Calculations on the Ta-Cu-Al compound TaCu<sub>2</sub>Al [Fm-3m, cubic] with LDA yield a V/N of 13.3 Å³/atom. Calculations on the Na-Mg-La-Ag compound NaMgLaAg [F-43m, cubic] (using the CaMgLaAg cell parameters) with N12-SX yield a density of states within about 0.2 eV of the Fermi energy of 0.866 states/eV per atom and an average Fermi velocity of 4.235 10⁵ m/s. With r²SCAN, we obtain for Ta2GaC [R3m] a V/N of 14.1 Å³/atom. When In0.2Al0.8N (alloy, P63mc) is measured, the band gap is 4.24 eV (film, along c, 300 K, spectroscopic ellipsometry). Calculations on ordered In<sub>0.2</sub>Al<sub>0.8</sub>N [R-3m, rhombohedral] (at 12 GPa) with HSE06 yield a calculated lowest direct bandgap of 5.019 eV. Calculations on CaYAuTe3 [Cmcm] with HSE06 yield a calculated energy band gap of 1.23 eV. Calculations on the Mg-Gd-Cu compound MgGdCu<sub>2</sub> [Fm-3m, cubic] with PBEsol yield a total magnetic moment per atom of 1.83 μB per atom. With r²SCAN, we obtain for CdZn3S4 [R3m] (at 1.5 GPa) a V/N of 20.5 Å³/atom. With SCAN, we obtain for YZrAg4 [Cmmm] an E<sub>form</sub> of -0.24 eV per atom. With r²SCAN, we obtain for calcium silver germanide (CaAg<sub>2</sub>Ge<sub>2</sub>) [I4/mmm, tetragonal] (uniaxially strained by -2% along [110]) a density of states within about 0.2 eV of the Fermi energy of 0.286 states/eV per atom, a strain energy E<sub>s</sub> of 1.871 meV per atom and a tension-positive uniaxial stress of -1.536 GPa. Experimentally, LiFeO2 (cubic, Fm-3m) has a density of 4.368 g/cm³ (single crystal). With PBEsol, we obtain for lithium iron oxide (LiFeO<sub>2</sub>) [P2/c, monoclinic] a density of 4.508 g cm⁻³, an average nearest-neighbor distance ⟨d<sub>NN</sub>⟩ of 1.944 angstrom, a unit-cell edge length a of 2.946 angstrom, a b-axis lattice constant of 6.019 angstrom, a length of lattice vector c of 4.894 angstrom and a conventional-cell β of 126.4 deg. With MACE-MPA-0 (machine-learned potential), we obtain for ordered Mg<sub>0.25</sub>Hg<sub>0.75</sub>O [P-43m, cubic] (remark: doubtful: the cell is unstable against strain in DFT) a G<sub>VRH</sub> of 13.07 GPa, a Young's modulus (Voigt–Reuss–Hill average) of 37.42 GPa, a single-crystal elastic constant C11 of 100.0 GPa, a single-crystal elastic constant C12 of 86.72 GPa, a single-crystal elastic constant C44 of 20.51 GPa and a ν<sub>H</sub> of 0.432. Calculations on the Lu-Ir compound LuIr [P6<sub>3</sub>/mmc, hexagonal] with PET-OMat-S (machine-learned potential) yield a wavenumber of the lowest-lying optical phonon at the Brillouin zone centre (negative if imaginary) of 75.49 1/cm.